DFT results

crystal & space group & case & method & remark & result & lab value \\
\hline
RbN$_{2}$ & I4/mmm & biaxially strained by +1.5% in the (100) plane, cell otherwise fixed & DFT (r2SCAN) & without LO-TO splitting & highest Γ-point phonon frequency 1995 cm⁻¹ & - \\
SnSi$_{11}$ & Cm & -0.75% strain applied along the [001] axis & PET-OMAD-S (machine-learned potential) & - & V/N 21 Å^3/atom & - \\
W$_{6}$AlSiC$_{4}$ & P-6m2 & at the lattice parameters of Ti$_{6}$AlSiC$_{4}$ & DFT-LDA & - & D(E) averaged from about 0.4 eV below to about 0.4 eV above E$_{F}$ 0.621 states/eV per atom & - \\
WSSe & P-3m1 & (0001) biaxial strain, ε = -1.5% & DFT (PBE) & - & calculated energy band gap 0.7 eV & WSSe (P3m1): optical gap = 1.89 eV (film, 1 layer, 4 K, reflectance contrast and photoluminescence) \\
CsRbCu$_{2}$Hf$_{2}$N$_{4}$ & I-42m & - & HSEsol & - & calculated E$_{g}$^dir 1.845 eV & - \\
CuGa$_{2}$GeN$_{4}$ & P-6m2 & - & PET-MAD-S 1.6 (machine-learned potential) & - & heat of formation 0.0 eV per atom & - \\
HfW$_{2}$CN$_{2}$ & P3m1 & at the lattice parameters of HfNb$_{2}$CN$_{2}$ & r2SCAN+rVV10 & - & D(E) averaged from about 0.2 eV below to about 0.2 eV above E$_{F}$ 0.482 states/eV per atom & - \\
BaPbTi$_{2}$O$_{6}$ & Amm2 & biaxially strained by +1.5% in the (001) plane, cell otherwise fixed & DFT (PBEsol) & - & total energy per atom referenced to zero strain 5.825 meV per atom; average in-plane stress (σ$_{xx}$ + σ$_{yy}$)/2 (tensile > 0) 5.140 GPa & - \\
Li$_{4}$AgInPb$_{2}$ & R-3m & - & DFT (PBE) & doubtful: it includes the strain energy of another functional's geometry & heat of formation -0.3 eV per atom & - \\
Al$_{3}$AsSb$_{2}$ & P3m1 & - & HSE06@PBE & - & calculated energy band gap 0.7 eV & - \\
BiYO$_{2}$Te & I4mm & +1.6% strain applied along the [100] axis & DFT-LDA & - & calculated energy band gap 0.6 eV & - \\
LiCuB$_{2}$C$_{2}$ & Imm2 & - & PET-OMAD-S (machine-learned potential) & - & lowest zone-center optical phonon frequency (negative if imaginary) 75.53 cm⁻¹ & - \\
SbFeO3 & R3c & spins alternating (0001) planes & LAK & - & maximum local spin moment 3.985 μB & - \\
PtCuGa & F-43m & - & DFT (PBEsol) & - & V/N 15 Å^3/atom & - \\
Ga$_{8}$SeS$_{7}$ & P3m1 & under 0.5 GPa pressure & r2SCAN+D4 & - & calculated E$_{g}$^dir 1.921 eV & - \\
orthorhombic perovskite NaMgF$_{3}$ & - & +3% strain applied along the [100] axis & HSE03 & - & calculated E$_{g}$^dir 8.854 eV & - \\
SbTaO$_{4}$ & I-4m2 & - & DFT (PBEsol) & - & heat of formation -2.1 eV per atom & - \\
Ba4Nb2O9 & P-3m1 & - & RPBE & - & calculated E$_{g}$^dir 3.123 eV & - \\
cubic PbZrO$_{3}$ & Pm-3m & - & DFT (PBE) & - & lowest zone-center optical phonon frequency (negative if imaginary) -123.5 cm⁻¹ & - \\
Ga$_{3}$PAs$_{2}$ & Imm2 & - & DFT (PBEsol) & - & aggregate compressional wave velocity V$_{P}$ 5.242 km/s; aggregate shear-wave velocity V$_{S}$ 3.060 km/s; Θ$_{D}$ (elastic) 361.9 K & - \\
RuCoAl$_{2}$ & Fm-3m & - & DFT (r2SCAN) & - & average Fermi velocity 6.168 10⁵ m/s; G$_{Hill}$ 129.5 GPa; Young's modulus E in the Hill approximation 321.9 GPa; C$_{11}$ 367.1 GPa; C$_{12}$ 128.8 GPa; C$_{44}$ 136.9 GPa & - \\
HfS$_{2}$ & - & atomically thin sheet & DFT-LDA & - & average nearest-neighbour interatomic distance 2.511 Å; thickness d from the bottommost to the topmost atom 2.877 Å; a-axis lattice constant 3.564 Å; average distance from the S site to its 3 nearest neighbors 2.511 Å & - \\
Cu$_{2}$HgPbTe$_{4}$ & I-42m & - & PET-MAD-S 1.6 (machine-learned potential) & - & bulk modulus B 44 GPa & - \\
WMoS$_{2}$Se$_{2}$ & P-6m2 & biaxially strained by -4.5% in the (0001) plane, cell otherwise fixed & PBE+D3(BJ) & - & lowest zone-center optical phonon frequency (negative if imaginary) 36.94 cm⁻¹; direction-averaged optical dielectric constant 13.95; isotropically averaged refractive index n(λ → ∞) 3.735 & - \\
ScIn2Al3N6 & P31m & - & DFT (PBE) & - & calculated E$_{g}$^dir 2.364 eV & - \\
Si-III & - & - & hybrid DFT (HSE06) & - & calculated energy band gap 0.0 eV & band gap = 0.03 eV (far-infrared transmission) \\
MnGaB$_{3}$O$_{7}$ & Cmme & - & PBE+U & - & a-axis lattice constant 7.928 Å; unit cell dimension b 11.86 Å; lattice constant c 4.488 Å & - \\
MgPtO2 & R-3m & - & DFT (r2SCAN) & - & D(E) averaged from about 0.2 eV below to about 0.2 eV above E$_{F}$ 1.207 states/eV per atom; average Fermi velocity 1.683 10⁵ m/s & - \\
W3MoSe4Te4 & Pm & - & DFT-LDA & - & hole eff. mass (directional harmonic avg.) 1.229 m₀ & - \\
Mg$_{2}$ZnSe$_{2}$S & Cmc2$_{1}$ & - & DFT (r2SCAN) & - & V/N 24 Å^3/atom & - \\
Ga$_{2}$PAs & F-43m & - & PET-OMat-S (machine-learned potential) & - & V/N 22 Å^3/atom & - \\
PbGe5C2 & P3m1 & at 1.5 GPa & rev-vdW-DF2 & - & V/N 19 Å^3/atom & - \\